First-principles data

formula & symmetry & system & theory & calculated smallest direct gap [eV] & experiment \\
\hline
TiOS & P213 & - & DFT-HSE06 & 2.814 & - \\
zinc-blende ZnO & - & +1.2% strain applied along the [110] axis & GW (G0W0 from PBE) & 1.783 & unstrained ZnO (zinc blende, F-43m): band gap 3.27 eV \\
rorisite (CaFCl) & P4/nmm & - & DFT-r2SCAN & 6.284 & - \\
GaAl2N3 & P-3m1, no. 164 & - & GW (G0W0 from PBE) & 5.498 & GaAl2N3 (alloy, P63mc): band gap 4.87 eV (film, optical transmittance and reflectance) \\
cubic boron arsenide & F-43m, no. 216 & - & DFT-HSE06 & 4.176 & smallest direct gap 4.12 eV (298 K, ellipsometry) \\
zinc-blende aluminum arsenide & - & +3% strain applied along the [001] axis & GW (G0W0 from PBE) & 2.783 & unstrained AlAs (zincblende, F-43m): smallest direct gap 3.14 eV (300 K, transmission) \\
c-boron phosphide & - & - & HSE06@PBE & 4.323 & BP (F-43m): smallest direct gap 4.25 eV (film, photo- and electroreflectance) \\
KTaO3 & Pm-3m & - & DFT-HSE06 & 4.150 & smallest direct gap 4.35 eV (single crystal, spectroscopic ellipsometry) \\